Computed values

Formula  Space group  System  Method  Remark  Result  expt.
Cd5SnS5Se  P3m1  at 0.5 GPa  PBEsol0  -  calculated smallest direct gap 2.141 eV  -
Cs$_{2}$Au$_{2}$I$_{3}$Cl$_{3}$  Fmm2, orthorhombic  -  SCAN  doubtful: it includes the strain energy of another functional's geometry  energy of formation -1.11 eV/atom  -
MoAg  Cmmm, orthorhombic  biaxially strained by -1% in the (100) plane  DFT-PBE  doubtful  mean in-plane stress, positive in tension -0.297 GPa  -
Cd5S3Se2  R3m  -1% biaxial strain in the (11-20) plane  DFT-PBEsol  -  volume 25.8 Å³/atom  -
SnSiO$_{4}$  C222$_{1}$, orthorhombic  biaxially strained by +1% in the (001) plane  B3LYP  -  calculated band gap 5.07 eV  -
L12 TiCo$_{3}$  -  under 8 GPa  DFT-PBEsol  -  lattice constant a 3.497 Å; density 8.723 g/cm³; mean distance to the nearest neighbour 2.473 Å; shortest distance from Co to its first shell of neighbours 2.473 Å; longest distance from Co to its first shell of neighbours 2.473 Å; change in volume -4.864 %  TiCo3 (Pm-3m) at ambient pressure: a = 3.612 Å (295 K)
InGa$_{2}$Sb$_{2}$As  Imm2, orthorhombic  -  DFT-PBEsol  -  density 5.581 g/cm³; mean distance to the nearest neighbour 2.553 Å; lattice constant a 4.323 Å; lattice constant b 12.90 Å; lattice constant c 6.111 Å; mean distance from the Ga site to its 4 nearest neighbours 2.601 Å  -
La$_{2}$Co$_{2}$AlAs  P4mm, tetragonal  biaxially strained by +0.5% in the (001) plane  DFT-PBE  -  density of states within about 0.2 eV of the Fermi level 0.659 states/eV per atom; spin polarisation near the Fermi level 19.13 %; largest spin moment on one atom 0.595 μB; energy relative to the unstrained cell 0.413 meV/atom; mean in-plane stress, positive in tension 0.568 GPa  -
indium(II) sulfide  -  2D sheet, uniaxial ε = +2.4% along the shortest lattice translation  DFT-PBEsol  -  mean electron mass 0.23 m_e  -
Ti  P6/mmm  +3% biaxial strain in the (10-10) plane  DFT (LDA)  -  volume 16.4 Å³/atom  unstrained Ti (P63/mmc): volume = 17.66 Å³/atom (diffraction)
trigonal Ge₃SSeTe  P3m1, No. 156  -  LDA+SOC  doubtful: the gap is so narrow that the bands may be inverted  hole mass (harmonic mean over directions) 0.115 m_e  -
CuGeO$_{2}$  P4/nmm, tetragonal  -  rev-vdW-DF2  -  lattice constant a 3.742 Å; lattice constant c 7.669 Å; density 5.202 g/cm³; mean distance to the nearest neighbour 1.968 Å  -
Li3CuNi4O8  C2/m  -  PBE+U  -  net moment 0.50 μB/atom  -
w-boron nitride  P6$_{3}$mc, hexagonal  biaxially strained by +1.5% in the (0001) plane  GFN1-xTB (tight binding)  -  calculated band gap 9.30 eV  unstrained BN (phase not stated): band gap = 6.4 eV (300 K, indirect)
Hf2Ti2AlN3  P63/mmc  -1% biaxial strain in the (0001) plane  DFT-PBE  -  volume 12.5 Å³/atom  -
hexagonal barium dibromide  -  -  DFT-PBE  -  volume 34.9 Å³/atom  BaBr2 (Pnma): volume = 33.90 Å³/atom (diffraction)